DFT results

compound & space group & expt. & functional & incompressibility [GPa] \\
\hline
Y9Sb7O24 & Cmm2 & - & r²SCAN & 90 \\
SrCuF$_{4}$ & I4/mcm, tetragonal & - & r2SCAN+U & 75 \\
Cu$_{2}$MoO$_{5}$ & C2/m, monoclinic & - & r2SCAN+U & 107 \\
Ba$_{6}$Si$_{2}$OS & C2/m, monoclinic & - & r2SCAN+rVV10 & 32 \\
Mn$_{2}$TiSi & Fm$\bar{3}$m, cubic & - & r²SCAN & 215 \\
Mn$_{3}$Fe & Immm, orthorhombic & - & r²SCAN & 91 \\
Bi$_{2}$Sb$_{2}$TeSe$_{5}$ & Pm, monoclinic & - & r2SCAN+rVV10 & 33 \\
FeP3O9 & Cc & - & r2SCAN+U & 57 \\
Cu$_{4}$In$_{2}$GaAlS$_{8}$ & P$\bar{4}$, tetragonal & - & r²SCAN & 80 \\
Ta7MnC8 & Fm-3m & - & r²SCAN & 298 \\
B1 aluminium nitride & - & bulk modulus 221 GPa (rock-salt, high-pressure phase, zero-pressure value, energy-dispersive XRD) & r²SCAN & 276 \\
MgTe & R3m & - & r2SCAN+rVV10 & 42 \\
Ta$_{5}$Mo$_{2}$C$_{5}$ & I4/mmm, tetragonal & - & r²SCAN & 313 \\
alpha-NaVO$_{2}$ & - & - & r2SCAN+U & 127 \\
Li$_{2}$CaB$_{6}$Te$_{2}$ & Aea2, orthorhombic & - & r2SCAN+rVV10 & 42 \\
Ba$_{2}$Sr$_{2}$BiSbTe & I2$_{1}$2$_{1}$2$_{1}$, orthorhombic & - & r2SCAN+rVV10 & 32 \\
SrGdMnGeO$_{6}$ & P2$_{1}$, monoclinic & - & r2SCAN+U & 161 \\
Cu$_{2}$NiSiS$_{4}$ & Fmm2, orthorhombic & - & r²SCAN & 87 \\
dolomite CaMg(CO3)2 & R-3 & bulk modulus 94 GPa (dolomite) & r²SCAN & 99 \\
KCr2OsO6 & P6322 & - & r2SCAN+U & 59 \\
Pt$_{3}$CuIn$_{2}$ & P6/mmm, hexagonal & - & r²SCAN & 142 \\
ReSi$_{18}$N$_{30}$H$_{11}$ & P1, triclinic & - & r²SCAN & 101 \\
Sm$_{2}$MgSnO$_{6}$ & P2$_{1}$/c, monoclinic & - & r²SCAN & 161 \\
CsAs$_{2}$Cl$_{7}$ & Pnma, orthorhombic & - & r²SCAN & 7 \\
ZrBe4C3 & R-3m & - & r²SCAN & 212 \\
KAu3Te2 & P-3m1 & - & r2SCAN+rVV10 & 20 \\
Mg$_{4}$VO$_{5}$ & R$\bar{3}$m, rhombohedral & - & r²SCAN & 168 \\
Zn$_{2}$SeS & I$\bar{4}$2d, tetragonal & - & r2SCAN+rVV10 & 74 \\
MgVO$_{2}$ & P2$_{1}$/c, monoclinic & - & r²SCAN & 166 \\
Sc$_{2}$ZrCo & Cmcm, orthorhombic & - & r²SCAN & 78 \\
Ru15O32 & Fmmm & - & r²SCAN & 226 \\
monoclinic hafnium(IV) oxide & - & bulk modulus 195 GPa (X-ray diffraction under pressure) & r²SCAN & 207 \\